Computed values

We ran r²SCAN on ZrMoP (#189) and found that its ρ_calc is 7.57 g cm⁻³, its energy above the lowest-energy combination of other phases is -35 meV per atom, its cohesive energy E_c is 5.98 eV atom⁻¹ and its density of states at the Fermi level is 0.38 per eV per atom.
When ordered CaTe0.25Se0.75 (#160) (temperature: 300) is calculated with r²SCAN, the lattice thermal conductivity along the most conductive direction at 300 K (BTE, r2SCAN) is 3.68 W m-1 K-1, the direction-averaged phonon thermal conductivity of the isotopically pure crystal at 300 K from the Boltzmann transport equation with r2SCAN is 3.08 W m-1 K-1, the proportion of heat-carrying phonon scattering due to four-phonon interactions in an r2SCAN BTE calculation at 300 K is 13.3 %, the phonon mean-free-path at a normalised accumulated thermal conductivity of 0.5 at 300 K (Peierls–Boltzmann equation, r²SCAN) is 16.2 nm, the r2SCAN-BTE κ_l ∥ a at 300 K is 3.68 W m-1 K-1 and the lattice thermal conductivity along the b axis at 300 K (BTE, r2SCAN) is 3.68 W m-1 K-1.
When TlGeF3 (#1) is calculated with HSE06 with spin-orbit coupling, the HSE06 direct–fundamental gap difference including SOC is 0.24 eV and the HSE06 band gap reduction due to spin-orbit coupling is 0.40 eV.
We ran r2SCANh on BaSmCuS3 (#63) (remark: without LO-TO splitting) and found that its highest Γ-point phonon frequency is 322 cm⁻¹.
In the lab, LiInSe2 (Pna21) shows a refractive index of 2.339 (single crystal, at 1000 nm, middle principal value, as-grown crystal, n_Y). We ran an independent-particle absorption spectrum (r2SCAN, shifted to HSE06's gap) on chalcopyrite lithium indium selenide and found that its computed absorption onset relative to the band gap is 0.06 eV, its birefringence at a wavelength of 589 nm is 0.001 and its 589 nm refractive index is 2.50.
We ran HSE on ordered Mg0.75Cd0.25Se (#215) and found that its computed direct band gap is 3.03 eV.
We ran r²SCAN on ScNi2Si3 (#139) (remark: the magnetic order is undecided) and found that its net magnetic moment μ is 0.1 Bohr magnetons per atom.
We ran revTPSS on FeCo5Ga2 (P4/mmm) and found that its net magnetic moment μ is 1.2 Bohr magnetons per atom.
We ran the Bethe-Salpeter equation for an X-ray absorption spectrum (on r2SCAN's bands) on pseudobrookite-type Sc2TiO5 and found that its O K-edge XANES first-peak cross section (BSE) is 1.24 Mb.
When wurtzite GaP (P63mc) is calculated with HSE, the lattice thermal conductivity along the most conductive direction at 300 K from the Boltzmann transport equation with HSE06 is 116.26 W m-1 K-1 and the HSE06 isotope effect P = κ_pure/κ_nat − 1 on the lattice thermal conductivity at 300 K is 10.46 %.
We ran r2SCAN, for the best-conducting or the mean polarisation on HfVSi (#129) (remark: above a zero of ε1 at 0.88 eV that is too damped to count) and found that its ħω_p of the lowest plasmon (most conductive polarisation or polarisation average) is 18.54 eV.
When strontium peroxide (#71) is calculated with r²SCAN, the computed direct band gap is 2.77 eV.
We ran r²SCAN on the (110) surface of Na3LaO3 (Pm-3m) and found that its surface energy σ is 0.7 J/m2.
When ordered TbSe0.5S0.5 (#160) is calculated with linear response in r2SCAN, the electron-phonon coupling constant λ is 0.11.
When MgIn2GeN4 (#31) (temperature: 300, bands: hse06, carriers: holes, doping: 19) is calculated with perturbation theory (r2SCAN), the ε_∞ (AMSET input) is 5.8.
We ran DD-RSH-CAM with spin-orbit coupling on HfSnO4 (#13) and found that its computed band-gap energy is 6.5 eV.
We ran r²SCAN on W2NiP3 (#12) and found that its enthalpy of formation is -0.4 eV atom⁻¹.
When MgHgTe2 (P-4m2) is calculated with DD-r2SCANH with spin-orbit coupling, the smallest vertical gap relative to the band gap E_g, both from DD-r2SCANH is 0.00 eV.
When TaSb3O8 (#7) is calculated with r2SCAN+rVV10, the enthalpy of formation is -2.0 eV atom⁻¹.
We ran r2SCAN+rVV10 on P2H (#12) and found that its ω_max(Γ) without LO-TO splitting is 2319 cm⁻¹, its dominant Raman peak position (120–400 cm⁻¹ window) is 222 cm⁻¹, its Raman efficiency of the most intense line between 120 and 400 cm⁻¹ is 1198.5 10⁻⁹ per cm and steradian, its area of the most intense Raman band in the 120–400 cm⁻¹ range as a percentage of the full-spectrum area is 9 % and its total Raman dS/dΩ (non-LO modes, 120–400 cm⁻¹) is 1770.3 10⁻⁹ per cm and steradian.
When Zn2TeSe (R3m) (temperature: 300, grain: 20, mass of: Zn, mass: 24.3) is calculated with Boltzmann equation in r2SCAN+rVV10, with Zn's mass set to 24.3, the share of κ_lat due to interband phonon tunnelling at 300 K (r2SCAN, Boltzmann equation, mass substitution on one element) is 0.41 %, the four-phonon scattering fraction for heat-carrying modes at 300 K from the Boltzmann transport equation with r2SCAN and an altered atomic mass for one element is 18.1 %, the phonon MFP at 50% κ_L accumulation at 300 K from the r2SCAN BTE with the atomic mass of one element modified is 132.2 nm, the κ_ph,a (300 K, r2SCAN BTE, modified mass for one atomic species) is 19.42 W m-1 K-1, the r2SCAN lattice thermal conductivity κ_lat in the b direction at 300 K from the Boltzmann transport equation with one element's mass altered is 19.42 W m-1 K-1 and the phonon thermal conductivity in the c direction at 300 K from the BTE with r2SCAN force constants and one element assigned a different mass is 16.71 W m-1 K-1.
When In2Ge2O7 (C2/m) is measured, the band gap is 4.43 eV. When indium germanate (#227) is calculated with HSE, the computed direct band gap is 3.09 eV.
We ran r2SCAN+rVV10 on tellurium-I and found that its proportion of the positive part of the thermal expansion coefficient α at 300 K cancelled by phonons with Grüneisen parameter γ < 0, from the r2SCAN functional is 10 %, its maximum coefficient of linear thermal expansion in any direction at 300 K (r2SCAN) is 30.8 10⁻⁶/K, its minimum principal CTE α_min at 300 K (r2SCAN) is -1.3 10⁻⁶/K and its coefficient of linear thermal expansion α along the lowest-expansion axis (300 K, vdW-corrected r²SCAN) is -1.3 10⁻⁶/K.
When Hf2ZrN4 (Pnma) is calculated with r2SCAN+rVV10, the ρ_calc is 9.85 g cm⁻³, the energy above the lowest-energy combination of other phases is -4 meV per atom and the cohesive energy E_c is 7.44 eV atom⁻¹.
When TiVGaC (#164) is calculated with r²SCAN, the ρ_calc is 5.92 g cm⁻³, the energy above the lowest-energy combination of other phases is 9 meV per atom, the cohesive energy E_c is 5.66 eV atom⁻¹ and the density of states at the Fermi level is 0.34 per eV per atom.
Measurements on LiNbO3 (R3c) find a shear modulus of 68 GPa and a Young's modulus of 170 GPa. We ran r²SCAN on ilmenite-type LiNbO3 (R-3) and found that its G is 41 GPa and its Young modulus is 106 GPa.
We ran r2SCAN+rVV10 on CaGa2Si2O8 (#2) and found that its enthalpy of formation is -2.8 eV atom⁻¹.
As measured, CdAs2 (I4122) has a formation enthalpy of -23.4 kJ/mol (emf of a molten-salt cell). We ran r²SCAN on cadmium diarsenide (#98) and found that its enthalpy of formation is -0.1 eV atom⁻¹.
We ran r2SCAN+rVV10 on Hf5GaSn3 (#193) and found that its enthalpy of formation is -0.6 eV atom⁻¹.
When CuMg2InSe4 (#121) is calculated with r²SCAN, the bulk elastic modulus is 55 GPa.
We ran r²SCAN on Hf2NbTc3 (#123) and found that its net magnetic moment μ is 0.0 Bohr magnetons per atom.
When Ti2PbC (P63/mmc) is calculated with Eliashberg theory (on r2SCAN's linear response, with PBEsol's spin-orbit correction), the linear specific heat coefficient γ_el (r2SCAN, incl. any SOC correction) is 6.71 mJ/(mol K²), the anisotropic Migdal–Eliashberg critical temperature T_c (r²SCAN, SOC-corrected where applicable) is 0.3 K, the electron-phonon coupling constant λ is 0.36, the superconducting critical temperature T_c from the isotropic Eliashberg equations is 0.2 K, the defect-free London length λ_L calculated with r2SCAN, including the spin-orbit correction if any is 54 nm and the clean-limit coherence length (r2SCAN, with any SOC correction) is 2691 nm.